We ran PET-OMAD-S (machine-learned potential) on perovskite KMgF3 (Pm-3m) and found that its bulk modulus is 72 GPa. Measurements on it find a bulk modulus of 75.6 GPa (cubic perovskite, 298 K, adiabatic, from single-crystal elastic constants, ultrasonic pulse).
We ran DFT-PBEsol on YNiCu (P-6m2) and found that its bulk modulus is 100 GPa.
We ran DFT-PBEsol on intermetallic Ti$_{2}$PtPd (Cmmm) and found that its bulk modulus is 199 GPa.
We ran GFN1-xTB (tight binding) on Sn$_{6}$Si$_{5}$Ge (Cm) and found that its bulk modulus is 61 GPa.
We ran DFT-r2SCAN on VB$_{3}$ (vanadium boride) (R-3m) and found that its bulk modulus is 230 GPa.
When Hf2AlN MAX phase (P63/mmc) is calculated with DFT-PBEsol, the bulk modulus is 164 GPa.
We ran DFT-PBEsol on AgInTe$_{2}$ (silver indium telluride) (R3m) and found that its bulk modulus is 43 GPa. Experiment gives AgInTe2 (I-42d) a bulk modulus of 34.01 GPa (powder).
We ran PET-OMAD-S (machine-learned potential) on intermetallic RuPt$_{3}$ (Pmmm) and found that its bulk modulus is 277 GPa.
When Li2CaMgBr5Cl (P1) is calculated with DFT-PBEsol, the bulk modulus is 28 GPa.
We ran PET-OMat-S+D3(BJ) (machine-learned potential) on Hg$_{3}$Zn$_{3}$Se$_{4}$Te$_{2}$ (Cm) and found that its bulk modulus is 49 GPa.
We ran DFT-PBEsol on Sc$_{3}$Si$_{5}$ (scandium silicide) (P-62m) and found that its bulk modulus is 108 GPa.
When In5N2PAs2 (Cm) is calculated with PET-OMat-S (machine-learned potential), the bulk modulus is 68 GPa.
We ran SevenNet-l3i5 (machine-learned potential) on intermetallic TiIrAl$_{4}$ (Cmmm) and found that its bulk modulus is 107 GPa.
We ran DFT-PBEsol on BaMgPt$_{2}$Si (barium magnesium platinum silicide) (I-4m2) and found that its bulk modulus is 91 GPa.
We ran DFT-PBEsol on PbAg$_{2}$SiS$_{3}$Se (P1) and found that its bulk modulus is 41 GPa.
We ran MACE-MPA-0 (machine-learned potential) on K$_{4}$Na$_{3}$AgO$_{4}$ (potassium sodium silver oxide) (I-42m) and found that its bulk modulus is 36 GPa.
When Zr$_{4}$Si$_{4}$SeS$_{3}$ (I4mm) is calculated with PET-OMAD-S (machine-learned potential), the bulk modulus is 126 GPa.
When Hg4SSe3 (Pm) is calculated with Stillinger-Weber (force field), the bulk modulus is 55 GPa.
We ran DFT-PBEsol on Mg$_{4}$STe$_{3}$ (Pmn2$_{1}$) and found that its bulk modulus is 41 GPa.
We ran DFT-PBEsol on CaLuSe$_{2}$ (calcium lutetium selenide) (R-3m) and found that its bulk modulus is 70 GPa.
When Zn$_{3}$InAlSe$_{6}$ (zinc indium aluminum selenide) (R3) is calculated with PET-OMat-S (machine-learned potential), the bulk modulus is 37 GPa.
When LiSi2As3 (Imm2) is calculated with DFT-PBEsol, the bulk modulus is 54 GPa.
When Al4P2AsSb (I-4) is calculated with PET-OMat-S (machine-learned potential), the bulk modulus is 69 GPa.
When MnBi$_{2}$O$_{6}$ (manganese bismuth oxide) (P-31m) is calculated with PET-OMat-S (machine-learned potential) (remark: not the ground state), the bulk modulus is 90 GPa.